Computed values

FeCo2In4 (I4/mmm) was studied in LDA (remark: doubtful), where its calculated E_gap equals 0.00 eV.
Föppl-structure LiO (+1.6% isotropic strain within the (0001) plane) was studied in mBJ, where its calculated E_gap equals 4.85 eV. In experiments on unstrained LiO (P63/mmc), the optical gap is 3.0 eV (powder, 295 K, UV/Vis diffuse reflectance).